Within HSEsol, AlCNSi in P3m1, trigonal is found to have a calculated minimum vertical band gap of 5.341 eV. Within HISS, the (010) surface of Cs₂HPbSb in P2₁/m, monoclinic (11.6 Å thick layer) (remark: doubtful: the gap is so narrow that the bands may be crossed or inverted) is found to have a calculated minimum vertical band gap of 0.083 eV. The (010) surface of Sn2Ge3Se4Te in Cm (6.1 Å film) was studied in HISS+SOC, where its calculated minimum vertical band gap equals 1.424 eV. Within PBEsol, the (001) surface of K2CdSnS4 in I-42m (6.7 Å film) is found to have a calculated minimum vertical band gap of 0.591 eV. Within HSE06, GaP in P42/mnm is found to have a calculated minimum vertical band gap of 2.121 eV. In experiments on GaP (zincblende, F-43m), the smallest direct gap is 2.89 eV (0 K). Within PBEsol, the (10-10) surface of Pb₄S₂SeTe in R-3m, rhombohedral (6.2 Å thick layer) is found to have a calculated minimum vertical band gap of 0.424 eV. The (010) surface of F₆SrTe in C2/m, monoclinic (9.5 Å thick layer) was studied in r2SCAN, where its calculated minimum vertical band gap equals 3.693 eV. Within HISS, the (100) surface of SSe₄Sr₅ in I4/mmm, tetragonal (6.5 Å thick layer) is found to have a calculated minimum vertical band gap of 2.135 eV. Within TM, the (11-20) surface of Ge₂HfO₆Ti in R3m, rhombohedral (11.2 Å thick layer) is found to have a calculated minimum vertical band gap of 1.735 eV. CdS₄Zn₃ in R3m, rhombohedral was studied in r2SCAN+D3(BJ), where its calculated minimum vertical band gap equals 2.127 eV. Experimentally, Cd0.25Zn0.75S (alloy, P63mc) has a band gap of 3.2 eV (film, optical absorption). Within HSE06, AsBe₂PSr in I4mm, tetragonal is found to have a calculated minimum vertical band gap of 1.428 eV and a hole conductivity effective mass (directional harmonic mean) of 0.244 m0. Within r2SCAN+SOC, the (11-20) surface of BaCaLi₂P₂ in P-3m1, trigonal (4.4 Å thick layer) is found to have a calculated minimum vertical band gap of 1.028 eV. ZrTeS4 in P2/m was studied in HSE06+D3, where its calculated minimum vertical band gap equals 1.657 eV. The (110) surface of Fr2NiCl6 in Fm-3m (7.3 Å film) was studied in HSE06, where its calculated minimum vertical band gap equals 2.239 eV. Within LDA, the (110) surface of CsO (caesium peroxide) in Cmce, orthorhombic (8.0 Å thick layer) is found to have a calculated minimum vertical band gap of 0.583 eV. The (10-11) surface of ilmenite-type zinc tin trioxide (17.5 Å thick layer) was studied in HLE16, where its calculated minimum vertical band gap equals 2.207 eV. In the lab, bulk ZnSnO3 (R-3) shows an optical gap of 3.7 eV (at an unstated temperature, by optical absorption). Within PBEsol, the (001) surface of roterbärite (BiCuPdSe₃) (13.3 Å thick layer) is found to have a calculated minimum vertical band gap of 0.506 eV. Within PBEsol+D3, Ba₂SeTe in R-3m, rhombohedral is found to have a calculated minimum vertical band gap of 2.394 eV. Within HSE06, the (110) surface of Fr₂Se₃ in Cmc2₁, orthorhombic (6.5 Å thick layer) is found to have a calculated minimum vertical band gap of 2.382 eV. The (100) surface of Cd₃Mg₂Te₅ in Imm2, orthorhombic (9.2 Å thick layer) was studied in HISS, where its calculated minimum vertical band gap equals 2.975 eV. Experimentally, Cd0.6Mg0.4Te (alloy, F-43m) has a band gap of 2.35 eV (film, 5 K). The (100) surface of BaSrCdAs2 in Cmc21 (9.0 Å film) was studied in r2SCAN+D3(BJ)-ATM, where its calculated minimum vertical band gap equals 0.921 eV. Within LDA, the (001) surface of Al2O3 in P21/c (10.1 Å film) is found to have a calculated minimum vertical band gap of 2.841 eV. When bulk Al2O3 (sapphire, R-3c) is measured, the band gap is 9.0 eV. The (010) surface of AlN₆Sc₂Y₃ in C2/m, monoclinic (14.7 Å thick layer) was studied in HSE06, where its calculated minimum vertical band gap equals 1.385 eV. The (110) surface of Zn2OS in I-42d (7.0 Å film) was studied in HSE06, where its calculated minimum vertical band gap equals 2.987 eV.